t-HfO₂, -1% uniaxial deformation along [001] by DFT (PBEsol) -> lattice parameter a 3.556 Å, cell length c 5.080 Å, theoretical density 10.88 g/cm^3, mean distance to the closest neighbouring atom 2.061 Å, shortest O–neighbor distance in the first coordination shell 2.061 Å, distance from O to its farthest first-shell neighbor 2.061 Å; vs measured: unstrained HfO2 (phase not stated): density = 10.2 g/cm³
CsCl-type AuCs (space group Pm-3m, No. 221) by HSE06@PBE -> calculated energy band gap 1.14 eV; vs measured: band gap = 2.5 eV
demicheleite-(Br) (BiSBr) by PBE+D3(BJ) -> conduction-band effective mass 0.39 m_0
orthorhombic Ta₂CN (space group Pmmn, No. 59) by DFT (PBE) -> V/N 11.0 Å³ per atom
NaYAsBr (space group R3m), at 6 GPa by PBEsol0 -> calculated energy band gap 2.90 eV
tetragonal ordered Ga₀.₁₂₅Al₀.₈₇₅ (space group P4/mmm, No. 123) by DFT (PBE) -> formation energy per atom 0.01 eV per atom
monoclinic SnGeSi₁₀ (space group Cm, No. 8), (100) in-plane biaxial strain of -1% by DFT (PBEsol) -> conduction-band effective mass 0.27 m_0
orthorhombic VNbTiN₃ (space group Imm2, No. 44) by MACE-MPA-0 (machine-learned potential) -> V/N 9.7 Å³ per atom
rhombohedral ordered In₀.₅Ga₀.₅S (space group R3m, No. 160) by SevenNet-0+D3(BJ) (machine-learned potential) -> stiffness matrix element C44 7.55 GPa
paraelectric NbLiO₃ (space group R-3c, No. 167), (11-20) in-plane biaxial strain of -1% by PET-OMAD-S (machine-learned potential) -> strain-induced change in total energy 2.010 meV per atom, average in-plane stress (σ_xx + σ_yy)/2 (tensile > 0) -3.081 GPa
orthorhombic AlCsSTe (space group Pmm2, No. 25) by DFT (r2SCAN) (remark: doubtful: the gap is so narrow that the bands may be crossed or inverted) -> calculated energy band gap 0.07 eV
HfZrN2 (space group P4/mmm) by AM05 -> V/N 11.5 Å³ per atom